Simulation summary

At the PET-OMat-S (machine-learned potential) level, AuPb4Rh in I422 shows a volume of 25 Å³/atom. According to r2SCAN+D3(BJ), CaH2O2 in P-3m1 has a lattice constant a of 3.571 Å and a lattice constant c of 4.749 Å. Measurements on it find a = 3.593, c = 4.909 Å (portlandite (CdI2 type), 299 K, X-ray diffraction). According to DFT (LDA), an In(110) slab in Im-3m (8.1 Å film) has a theoretical band gap of 0.0 eV. Experiment gives bulk In (I4/mmm) a band gap of 0 eV (a metal, no gap). According to MEAM (force field), a L10 FePd(110) slab in P4/mmm (5.7 Å film) has a surface energy of 2.1 J/m2. At the PBE+D3(BJ) level, a 2D sheet of PtS2Se2Sn in C2/m (2 layers) shows a mean distance to the nearest neighbour of 2.472 Å, a height between the outermost atoms of 8.297 Å and a mean spacing of the layers of 5.407 Å. At the PBE+D3(BJ) level, a 2D sheet of P-AuBr (4 layers) shows an ionization potential of 5.3 eV. According to DFT (r2SCAN), the (11-20) surface of WCo in P-6m2 (4.0 Å film) has a magnetic moment of 0.8 μB/atom. At the DFT (r2SCAN) level, a GeSiTi(001) slab in C2/c (8.7 Å film) shows a work function of 3.8 eV. At the DFT (r2SCAN) level, a BCSc(11-20) slab in P6_3/mmc (4.4 Å film) shows a mean distance to the nearest neighbour of 1.880 Å, a distance between the film's outermost nuclei of 3.374 Å and a shortest distance between two atoms of 1.557 Å. At the rSCAN level, Al substituting for Si in Si4GeC3 in P-43m (1 in 16) (remark: doubtful: it includes the strain energy of another functional's geometry) shows a substitution energy of 0.2 eV. According to DFT (r2SCAN), a GaInO3(0001) slab in R-3 (19.1 Å film) has a surface energy of 1.3 J/m2. At the DFT (r2SCAN) level, a nitrogen atom occupying a carbon lattice site in wurtzite CSi (1 in 18) (remark: doubtful) shows a net spin moment of the cell of 0.162 μB and a largest spin moment on one atom of 0.005 μB.